Computed values

formula & symmetry & case & theory & remark & highest zone-center phonon frequency [cm⁻¹] & lab value \\
\hline
MoWS$_4$ & P$\bar{6}$m2, #187 & -2% isotropic strain within the (0001) plane & PET-MAD-S 1.6+D3(BJ) (machine-learned potential) & without LO-TO splitting & 452 & - \\
CdHgSSe & P3m1 & -2% biaxial strain in the (0001) plane & DFT (PBEsol) & without LO-TO splitting & 264 & - \\
orthorhombic tridymite (SiO$_2$) & C222$_1$, #20 & - & DFT (PBE) & without LO-TO splitting & 1215 & SiO2 (rutile (stishovite), P42/mnm): highest zone-centre phonon 967 cm⁻¹ (Raman scattering) \\
zinc-blende GaAs & F-43m & +0.75% biaxial strain in the (110) plane & DFT-LDA & without LO-TO splitting & 270 & unstrained GaAs (F-43m): highest zone-centre phonon 269 cm⁻¹ (far-infrared ellipsometry) \\
InScO$_3$ & P6$_3$/mmc, #194 & - & DFT-LDA & without LO-TO splitting & 654 & - \\
Pb2FeBiO6 & P4/mmm & - & PET-OMat-S (machine-learned potential) & without LO-TO splitting & 670 & - \\
In$_3$PAs$_2$ & Imm2, #44 & - & PET-OMAD-S (machine-learned potential) & without LO-TO splitting & 309 & - \\
beta′-NbRu & - & at 12 GPa & DFT (PBEsol) & without LO-TO splitting & 178 & - \\
alpha-AlF$_3$ & R$\bar{3}$c, #167 & - & r2SCAN meta-GGA & without LO-TO splitting & 700 & - \\
Cd$_2$STe & P3m1, #156 & +1.5% biaxial strain in (0001), no Poisson relaxation & DFT (PBEsol) & without LO-TO splitting & 251 & - \\
Heusler LiAg$_2$In & Fm$\bar{3}$m, #225 & - & DFT (PBEsol) & without LO-TO splitting & 305 & - \\
ZnO & F-43m & - & rigid-ion Morse (force field) & without LO-TO splitting & 472 & ZnO (P63mc): highest zone-centre phonon 552 cm⁻¹ (the silent B1 mode, at 10 K, by inelastic neutron scattering, on a single crystal) \\
Al$_3$P$_2$As & P3m1, #156 & - & WC & without LO-TO splitting & 434 & - \\
In2PAs & P-4m2 & +2.25% biaxial strain in the (001) plane, other dimensions held & GFN1-xTB (tight binding) & without LO-TO splitting & 302 & - \\
SrPbZrTiO$_6$ & I$\bar{4}$, #82 & - & SevenNet-l3i5 (machine-learned potential) & without LO-TO splitting & 775 & - \\
Sb2TaOsO8 & I-4 & - & SevenNet-l3i5 (machine-learned potential) & without LO-TO splitting & 799 & - \\